Computed values

Al2NP in R3m, rhombohedral, 10 GPa by PBEsol+D3(BJ) => atomic volume 13.5 A^3/atom
BaCdAu2Zn in F222, orthorhombic by DFT-r2SCAN => atomic volume 24.4 A^3/atom
Ti3Zn2Sn in P4/mmm, tetragonal by DFT-PBEsol => atomic volume 16.2 A^3/atom
SnHg4Se2Te3 in Cm by DFT-r2SCAN => atomic volume 30.2 A^3/atom
ZrPtCoAl in F-43m, cubic by vdW-DF2 (remark: not the ground state) => atomic volume 16.8 A^3/atom
CsCuCdS2 in Cmme, orthorhombic by PET-OMAD-S (machine-learned potential) => atomic volume 25.9 A^3/atom
ZnTe in F-43m by DFT-PBEsol => atomic volume 27.9 A^3/atom [observed: volume = 28.22 Å³/atom (diffraction)]
LiYRhBi in F-43m, cubic by TM => atomic volume 18.8 A^3/atom
Ta3ZrW2 in P4/mmm, tetragonal by EAM (force field) => atomic volume 17.7 A^3/atom
ordered Rb0.5Na0.5HCl2 in I422, tetragonal by PBEsol+D3(BJ) => atomic volume 21.1 A^3/atom
HfTaIn4 in P4/mmm, -1% biaxial strain in the (001) plane by DFT-PBEsol => atomic volume 21.5 A^3/atom
SrMgO2 in R-3m by PET-OMat-S (machine-learned potential) => atomic volume 13.5 A^3/atom
Hg2CdSTe2 in Cm, monoclinic by Stillinger-Weber (force field) => atomic volume 30.6 A^3/atom
Ti3NbCu2Al6 in R3m, rhombohedral by DFT-r2SCAN => atomic volume 15.0 A^3/atom
Hf2FePd9 in P-3m1, trigonal by HISS (remark: not the ground state) => atomic volume 15.3 A^3/atom
anti-NiAs-type MoH by DFT (LDA) => atomic volume 8.5 A^3/atom
hexagonal Ni3Sn by optB88-vdW => atomic volume 13.0 A^3/atom [observed: volume = 12.89 Å³/atom (diffraction)]
CsRb2P in Fm-3m, cubic by PET-OMat-S (machine-learned potential) => atomic volume 39.2 A^3/atom
Sr3Ca3CoCu2Al3 in Cm, monoclinic, 0.5 GPa by HSE03+SOC => atomic volume 30.6 A^3/atom
YAlSi2 in P-3m1 by SevenNet-l3i5 (machine-learned potential) => atomic volume 19.9 A^3/atom
Ni2Pd7 in Fmmm by DFT-HSE06 => atomic volume 14.4 A^3/atom
ScCuO2 in P-42_1m, tetragonal by MACE-MPA-0 (machine-learned potential) => atomic volume 11.3 A^3/atom [observed: ScCuO2 (P63/mmc): volume = 12.79 Å³/atom (250 K, diffraction)]
VIn2F4 in I4/mmm, tetragonal by DFT-PBEsol => atomic volume 17.1 A^3/atom
ordered K0.5Cs0.5MgP in P4mm, tetragonal by PET-OMat-S (machine-learned potential) => atomic volume 28.1 A^3/atom
ordered Ga0.5Al0.5BSb2 in Amm2, orthorhombic by DFT-HSE06 => atomic volume 23.2 A^3/atom
ordered ZnS0.2Se0.8 in R3m, rhombohedral, -2.4% isotropic strain within the (11-20) plane by DFT-r2SCAN => atomic volume 21.4 A^3/atom
Ba2CuO2F2 in I4/mmm by optB86b-vdW+U => atomic volume 15.8 A^3/atom
ilmenite-type ZnSnO3 in R-3, rhombohedral by PET-OMat-S (machine-learned potential) => atomic volume 11.9 A^3/atom
Al3B2As5 in Imm2, orthorhombic, +3% isotropic strain within the (100) plane by DFT-PBEsol => atomic volume 19.7 A^3/atom
CaMn3O6 in R3, rhombohedral by DFT-PBEsol => atomic volume 10.2 A^3/atom [observed: CaMn3O6 (P21/c): volume = 10.85 Å³/atom (diffraction)]
LaAlTe2 in Pm, monoclinic, -3.6% axial strain in the [001] direction by DFT (LDA) => atomic volume 27.0 A^3/atom
Sn7C in P-43m, cubic by r2SCAN+rVV10 => atomic volume 29.3 A^3/atom